| formula | symmetry | system | method | remark | net magnetic moment μ [Bohr magnetons per atom] | lab value |
|---|---|---|---|---|---|---|
| NiPSe3 | C2/m | sheet, 2 layers | DFT-r2SCAN | not the ground state | 0.40 | - |
| hcp Ni | P63/mmc | (10-11) surface, 7.5 Å film | TASK | - | 0.76 | - |
| GdNbO4 (gadolinium niobate) | I4_1/a | (001) facet, 5.5 Å film | DFT-r2SCAN | - | 1.17 | - |
| (001)-oriented Ag1 Cr2 S4 surface | C2/m | 10.5 Å film | HSE12 | - | 0.43 | - |
| (010)-oriented B2 Fe1 Mn1 surface | Amm2 | 8.7 Å film | DFT-r2SCAN | - | 1.14 | - |
| (10-10)-oriented Al6 Mn1 Si2 surface | P-62m | 5.9 Å film | PBEsol+SOC | - | 0.14 | - |
| (100)-oriented Au2 Np1 Si2 surface | I4/mmm | 8.3 Å film | DFT (LDA) | - | 0.84 | - |
| ZrMnP | Pnma | - | DFT-HSE06 | - | 0.79 | net moment 0.633 μB/atom (at 50 K, by magnetometry, on a single crystal) |
| (110)-oriented Pd5 V2 surface | C2/c | 8.7 Å film | DFT-r2SCAN | - | 0.54 | - |
| (10-10)-oriented Fe3 La2 surface | P-3m1 | 10.5 Å film | HISS | - | 1.28 | - |
| (010)-oriented Ir1 La2 O6 Zn1 surface | P2_1/c | 11.5 Å film | DFT-HSE06 | doubtful: two programs disagree under PBEsol | 0.10 | - |
| (110)-oriented Heusler Zr2TiAl surface | - | 9.5 Å film | HSEsol | - | 0.82 | - |
| (001)-oriented As2 Co2 Cu1 O8 surface | P-1 | 12.4 Å film | r²SCAN+rVV10 | - | 0.54 | - |
| Co4 Fe1 Ni2 Pd1 | Pm | - | BEEF-vdW | - | 1.39 | - |
| GdLa2O3 | - | (10-10) film, about 9 Å thick (on the ordered crystal's own axes), with Lu for the outermost La | DFT-r2SCAN | - | 1.23 | - |
| (010)-oriented Al4 Co1 Cu2 surface | Cm | 4.1 Å film | HISS | - | 0.26 | - |
| Fe2BiSb3F16 | Cm | - | DFT-PBEsol | - | 0.36 | - |
| Co5Pd3 | R3m | - | DFT-PBEsol | - | 1.20 | - |
| (101)-oriented Fe5 Pd1 Pt4 surface | P4/mmm | 10.6 Å film | DFT-HSE06 | - | 1.87 | - |
| (10-10)-oriented Co1 Ni3 Pt2 surface | P-3m1 | 9.1 Å film | HSE12s | doubtful: the run may have ended in a false, metastable or unconverged electronic or spin state | 0.99 | - |
| (010)-oriented Ba1 Cr1 Cu1 Te3 surface | P2_1/m | 10.5 Å film | optB88-vdW | - | 0.50 | - |
| (100)-oriented Ca1 Fe1 Ni1 Si2 surface | I-4m2 | 5.8 Å film | PBEsol+SOC | - | 0.28 | - |
| Al4 Co1 Fe1 Ir4 Ni2 Zr4 | I-42m | - | WC | - | 0.09 | - |
| Cu3 Ge1 O4 | - | slab model of the (010) surface, about 11 Å thick (on the ordered crystal's own axes), with S for the outermost O | HSE12s | - | 0.08 | - |